First-principles data

NbNi2 in No. 227
functional: r²SCAN
volume: 12.8 Å³ per atom

TlAs4O6F in P1
functional: rev-vdW-DF2
volume: 19.3 Å³ per atom

BaPbBr4 in No. 26
functional: r²SCAN+rVV10
volume: 31.9 Å³ per atom

Zn2Al2TaN5 in No. 4
functional: r²SCAN
volume: 11.6 Å³ per atom

Rb2MnS2 in No. 72
functional: r²SCAN+rVV10
volume: 28.7 Å³ per atom
experiment: volume = 29.44 Å³/atom (diffraction)

CsTcO(OH)F2 in No. 57
functional: r²SCAN
volume: 14.2 Å³ per atom

LiRh2B2 in No. 70
functional: GGA-PBE
volume: 13.7 Å³ per atom

thallium bismuth selenide (TlBiSe2) in No. 166
functional: r²SCAN+rVV10
volume: 29.9 Å³ per atom

Ag2PdI6 in No. 162
functional: r²SCAN+rVV10
volume: 31.2 Å³ per atom

Cs2HgCrS4 in I-4
functional: GGA-PBE
volume: 31.6 Å³ per atom

Nb2Ni3ZnSn3 in I-4m2
functional: r²SCAN
volume: 17.6 Å³ per atom

Li6AcSb3 in No. 166
functional: r²SCAN+D4
volume: 21.5 Å³ per atom

Ba2YGaTe5 in No. 36
functional: r²SCAN+rVV10
volume: 35.4 Å³ per atom
experiment: volume = 34.73 Å³/atom (153 K, diffraction)

U2Ge in No. 62
functional: r²SCAN
volume: 22.1 Å³ per atom

BaPtBi in No. 187
functional: r²SCAN
volume: 31.4 Å³ per atom

SbOF in P212121
functional: GGA-PBE
volume: 19.4 Å³ per atom
experiment: SbOF (Pnma): volume = 16.62 Å³/atom (diffraction)

SrRh3Sn2 in No. 191
functional: r²SCAN
volume: 20.4 Å³ per atom

KCaBi in No. 194
functional: r²SCAN+rVV10
volume: 33.1 Å³ per atom

SrFeVO5 in No. 15
functional: r²SCAN+U
volume: 13.1 Å³ per atom

LaAg2In in No. 225
functional: GGA-PBE
volume: 23.8 Å³ per atom
experiment: volume = 22.90 Å³/atom (diffraction)

Si2Te3I2 in C2/m
functional: r²SCAN+D4
volume: 39.2 Å³ per atom

ScFe4Si2 in No. 58
functional: r²SCAN
volume: 13.2 Å³ per atom

Fe2PtGa in No. 216
functional: r²SCAN
volume: 13.3 Å³ per atom

LaPd3Au2 in No. 191
functional: r²SCAN
volume: 19.5 Å³ per atom

LuAu in No. 62
functional: r²SCAN
volume: 22.3 Å³ per atom
experiment: LuAu (Pm-3m): volume = 21.35 Å³/atom (diffraction)

NbRe6B3 in No. 186
functional: r²SCAN
volume: 12.2 Å³ per atom

Mo9P in Amm2
functional: GGA-PBE
volume: 15.6 Å³ per atom

SrCa5Sn3 in Cccm
functional: GGA-PBE
volume: 37.3 Å³ per atom

Li2Co5F12 in No. 2
functional: GGA-PBE
volume: 11.6 Å³ per atom

S2O7I3Cl3 in No. 1
functional: r²SCAN+D4
volume: 23.6 Å³ per atom

ScBeSi in No. 187
functional: r²SCAN
volume: 15.1 Å³ per atom

kesterite Cu2ZnGeS4 in I-4
functional: r²SCAN
volume: 18.6 Å³ per atom